Calculated properties

CuGaTe4Zn2 in I-4 by HSE06 -> theoretical least direct gap 1.48 eV, theoretical band gap with spin-orbit coupling 1.22 eV
CF-type monocalcium aluminate, Ca_{Al} center by the study of a defect (r2SCAN, against HSE06's band edges, with one trapped carrier's self-interaction removed) -> defect's formation energy in mid-gap, under the growth that favours it 1.07 eV
MoN2Ti in P-6m2 by r2SCAN -> shear modulus 175 GPa, Young's modulus 445 GPa
Cl7CsMo3 in P-31c by r2SCAN+rVV10 -> volume 26.4 Å³/atom
Pb3SiO5 in P21 by r2SCAN -> net magnetic moment 0.00 μB/atom
CoMo3Zr2 in P63/mmc by r2SCAN -> theoretical band gap 0.00 eV
AgCs2S4Ta in Fddd by G0W0 with spin-orbit coupling -> theoretical band gap 4.18 eV
Cu2GaTi in Fm-3m by r2SCAN -> volume 13.2 Å³/atom
Na6Pb2Pd in R-3m by r2SCAN -> net magnetic moment 0.00 μB/atom
YScN2 in R-3m, start: r²SCAN by GW (G₀W₀@r2SCAN) -> theoretical band gap 1.02 eV
CoNiZr2 in Amm2 by r2SCAN -> elongation of the equilibrium shape 1.08, flatness of the equilibrium shape 1.05, mean surface energy of the equilibrium shape 1.862 J/m², formation energy of a 5 nm particle -0.091 eV per atom
Ir3Mg2Zr(132) surface in Cmmm by PBEsol -> work function 4.39 eV
MgFe2Ti2Sn(PO4)6 in R3, gap: HSE06, wavelength: 589, thickness: 500 by r2SCAN+U with independent particles and HSE06's gap, where absorption reaches 1 per μm (remark: by direct transitions alone, 0.05 eV above the indirect gap) -> photon energy at which absorption reaches 1 per μm 2.59 eV
SrRu2O6 in P-31m by HSE06 -> theoretical band gap 2.35 eV; vs measured: band gap = 0.4 eV (single crystal, 10 K, Ru L3 RIXS)
Ge2Pd3 in Cmcm by r2SCAN -> formation energy -0.44 eV/atom
NZn3Zr3(211) surface in Fd-3m by PBEsol -> surface energy 1.97 J/m2
Ca2NiTeO6 in P21/c by r2SCAN+U+rVV10 -> net magnetic moment 0.00 μB/atom
CsAg2BiS3 in P21/c by r2SCAN+rVV10 -> formation energy -0.59 eV/atom
Fe5Pd7 in C2/m by r2SCAN -> shear modulus 55 GPa, Young's modulus 150 GPa
InS3Sm in R3c by r2SCAN+rVV10 -> formation energy -1.52 eV/atom
sinoite (disilicon dinitride oxide), Cl_{N} center by r2SCAN, against HSE06's band edges -> defect's donor level, below the conduction-band bottom 3.91 eV, defect's acceptor level, above the valence-band top 4.09 eV, defect's deepest level, from the nearer band edge 2.70 eV
CrN8Ti15 in Imm2 by r2SCAN -> formation energy -1.39 eV/atom
CuAu-ordered CuInS2 in P-4m2 by r2SCAN+rVV10 -> volume 20.9 Å³/atom; vs measured: CuInS2 (I-42d): volume = 21.20 Å³/atom (diffraction)
BGd in Cmcm by r2SCAN+rVV10 -> density 7.42 g/cm³, energy above competing phases 12 meV/atom, cohesive energy 5.73 eV/atom, states at Fermi level 0.45 per eV per atom